Calculated properties

According to PET-OMat-S (machine-learned potential), LaCuBi2 (P4/nmm) has a C11 of 94.23 GPa, a C12 of 41.48 GPa, a C13 of 40.04 GPa, a C33 of 62.21 GPa and a C44 of -12.17 GPa.

According to PBEsol, CaZn3O4 (R3m, no. 160) (remark: doubtful: the cell is unstable against strain in DFT) has a C11 of 167.6 GPa, a C12 of 105.4 GPa, a C13 of 80.48 GPa, a C33 of 210.4 GPa and a C44 of -17.26 GPa.

According to PET-OMAD-S (machine-learned potential), ScNbAs (P4/nmm, no. 129) has a C11 of 133.2 GPa, a C12 of 152.3 GPa, a C13 of 77.20 GPa, a C33 of 230.0 GPa and a C44 of 59.68 GPa.

At the PBEsol level, Hf2GeN4 (P-3m1, no. 164) (remark: doubtful: the cell is unstable against strain in DFT) shows a C11 of 216.0 GPa, a C12 of 130.9 GPa, a C13 of 109.3 GPa, a C33 of 354.6 GPa and a C44 of -25.00 GPa.

According to PBEsol, ScPt3Al2 (P4/mmm, no. 123) (remark: doubtful: the cell is unstable against strain in DFT) has a C11 of 161.5 GPa, a C12 of 217.4 GPa, a C13 of 144.2 GPa, a C33 of 300.0 GPa and a C44 of 79.73 GPa.

At the SevenNet-l3i5 (machine-learned potential) level, CsHF2 (cesium bifluoride) (R-3m, no. 166) shows a C11 of 33.69 GPa, a C12 of 26.96 GPa, a C13 of 24.60 GPa, a C33 of 32.23 GPa and a C44 of -1.87 GPa.

According to PET-OMat-S (machine-learned potential), Zr2Ir3Ga2 (R-3m, no. 166) (remark: doubtful: the cell is unstable against strain in DFT) has a C11 of 236.4 GPa, a C12 of 136.4 GPa, a C13 of 114.4 GPa, a C33 of 248.5 GPa and a C44 of 2.70 GPa.

At the PBEsol level, BaLaN (P4/nmm, no. 129) (remark: doubtful: the cell is unstable against strain in DFT) shows a C11 of 44.24 GPa, a C12 of 60.04 GPa, a C13 of 9.18 GPa, a C33 of 23.33 GPa and a C44 of 13.21 GPa.

According to PBEsol, LuNbO4 (lutetium niobate) (P4/nbm, no. 125) (remark: doubtful: the cell is unstable against strain in DFT) has a C11 of 260.3 GPa, a C12 of 81.80 GPa, a C13 of 114.1 GPa, a C33 of 362.1 GPa and a C44 of -84.26 GPa.

According to EAM (force field), TaNi (P4/nmm, no. 129) has a C11 of 121.4 GPa, a C12 of 131.4 GPa, a C13 of 122.6 GPa, a C33 of 176.0 GPa and a C44 of 66.48 GPa.

At the MACE-MPA-0 (machine-learned potential) level, Ag2AlSn (P4/mmm, no. 123) shows a C11 of 68.85 GPa, a C12 of 49.99 GPa, a C13 of 48.18 GPa, a C33 of 78.33 GPa and a C44 of -3.12 GPa.

According to SevenNet-l3i5 (machine-learned potential), Au2AgCuIn2 (P-4m2, no. 115) (remark: doubtful: the cell is unstable against strain in DFT) has a C11 of 61.56 GPa, a C12 of 78.49 GPa, a C13 of 68.81 GPa, a C33 of 79.44 GPa and a C44 of 12.85 GPa.

According to PET-OMAD-S (machine-learned potential), HgPbS2 (P-4m2, no. 115) (remark: doubtful: the cell is unstable against strain in DFT) has a C11 of 61.68 GPa, a C12 of 39.77 GPa, a C13 of 40.46 GPa, a C33 of 57.03 GPa and a C44 of -49.32 GPa.

At the PET-MAD-S 1.6 (machine-learned potential) level, CaAl2Ga4 (I4/mmm, no. 139) shows a C11 of 41.25 GPa, a C12 of 65.52 GPa, a C13 of 43.86 GPa, a C33 of 86.39 GPa and a C44 of -42.03 GPa.

At the PBEsol level, KRb2ScCl6 (R-3, no. 148) shows a C11 of 28.74 GPa, a C12 of 16.00 GPa, a C13 of 10.62 GPa, a C33 of 21.60 GPa, a C44 of 3.60 GPa and a highest Γ-point phonon frequency of the simulation cell of 290.2 1/cm.

At the SevenNet-l3i5 (machine-learned potential) level, BaSbO3 (R-3, no. 148) shows a C11 of 150.2 GPa, a C12 of 126.7 GPa, a C13 of 80.28 GPa, a C33 of 179.1 GPa and a C44 of 36.75 GPa.

According to MACE-MPA-0 (machine-learned potential), CdPtAl5 (P4/mmm, no. 123) has a C11 of 138.1 GPa, a C12 of 55.34 GPa, a C13 of 67.63 GPa, a C33 of 123.0 GPa and a C44 of -1.98 GPa.

At the PET-OMat-S (machine-learned potential) level, Cu3Si4 (I4/mmm) (remark: doubtful: the cell is unstable against strain in DFT) shows a C11 of 99.44 GPa, a C12 of 108.9 GPa, a C13 of 76.66 GPa, a C33 of 214.7 GPa and a C44 of -13.10 GPa.

According to PET-OMat-S (machine-learned potential), Pd2CdCu3 (P4/mmm) (remark: doubtful: the cell is unstable against strain in DFT) has a C11 of 117.9 GPa, a C12 of 132.5 GPa, a C13 of 115.4 GPa, a C33 of 153.3 GPa and a C44 of 67.79 GPa.

At the PBEsol level, MgLa4Ga (P4/mmm, no. 123) shows a C11 of 37.01 GPa, a C12 of 53.25 GPa, a C13 of 25.95 GPa, a C33 of 30.13 GPa, a C44 of 21.23 GPa and a polarization-averaged intraband plasma energy of 3.624 eV.

According to HSE06, HfMoNiSi2 (I-4m2, no. 119) (remark: doubtful: the cell is unstable against strain in DFT) has a C11 of 191.5 GPa, a C12 of 194.9 GPa, a C13 of 150.8 GPa, a C33 of 314.2 GPa and a C44 of 69.88 GPa.

At the HISS level, Fe3Zn (Pm-3m) (remark: doubtful: the run may have ended in a false, metastable or unconverged electronic or spin state) shows a C11 of 117.6 GPa, a C12 of 158.1 GPa and a C44 of -121.0 GPa.

At the SevenNet-l3i5 (machine-learned potential) level, KTaF6 (potassium hexafluorotantalate) (R-3m, no. 166) shows a C11 of 27.51 GPa, a C12 of 23.32 GPa, a C13 of 10.05 GPa, a C33 of 16.56 GPa and a C44 of 5.73 GPa.

According to PET-OMat-S (machine-learned potential), VFeBi (P63/mmc) has a C11 of 42.96 GPa, a C12 of 155.8 GPa, a C13 of 33.55 GPa, a C33 of 153.0 GPa and a C44 of 10.46 GPa.

At the PBEsol level, Pt4SiP (R-3m, no. 166) (remark: doubtful: the cell is unstable against strain in DFT) shows a C11 of 239.9 GPa, a C12 of 250.1 GPa, a C13 of 194.3 GPa, a C33 of 296.1 GPa and a C44 of -67.64 GPa.

According to SevenNet-l3i5 (machine-learned potential), In3Al2N2As3 (R3m, no. 160) has a C11 of 18.28 GPa, a C12 of 103.6 GPa, a C13 of 48.98 GPa, a C33 of 153.7 GPa and a C44 of 15.12 GPa.

According to r²SCAN, AgInRuH6 (P312) (remark: doubtful: the cell is unstable against strain in DFT) has a C11 of 155.8 GPa, a C12 of 89.92 GPa, a C13 of 29.40 GPa, a C33 of 83.46 GPa and a C44 of -4.32 GPa.

At the PET-OMat-S (machine-learned potential) level, SrTiIrIn (F-43m, no. 216) (remark: doubtful: the cell is unstable against strain in DFT) shows a C11 of 124.6 GPa, a C12 of 85.59 GPa and a C44 of -23.98 GPa.

According to PET-OMat-S (machine-learned potential), Ag2AuSn2 (P3m1, no. 156) has a C11 of 61.82 GPa, a C12 of 76.21 GPa, a C13 of 54.47 GPa, a C33 of 79.27 GPa and a C44 of 3.69 GPa.

According to EAM (force field), ZrAuAl2 (P4/mmm, no. 123) (remark: doubtful: it relaxed to a cell whose proportions differ from the given one's by over 8%) has a C11 of 100.2 GPa, a C12 of 106.2 GPa, a C13 of 76.47 GPa, a C33 of 88.66 GPa and a C44 of 16.60 GPa.

At the MACE-MPA-0 (machine-learned potential) level, CrLi8 (I4/mmm) (remark: doubtful: it relaxed to a cell whose proportions differ from the given one's by over 8%) shows a C11 of 42.54 GPa, a C12 of -2.56 GPa, a C13 of 13.35 GPa, a C33 of 22.74 GPa and a C44 of 11.84 GPa.

At the PBEsol level, hcp copper (remark: doubtful: two programs disagree under PBEsol) shows a C11 of 247.1 GPa, a Poisson's ratio from the Hill-averaged bulk and shear moduli of 0.343 and a polycrystalline longitudinal elastic wave velocity v_l of 5.096 km s⁻¹. Measurements on Cu (Fm-3m) find a longitudinal speed of sound of 4.76 km/s (polycrystal, 295 K). Measurements on Cu (phase not stated) find a Poisson's ratio of 0.35 (rolled, annealed).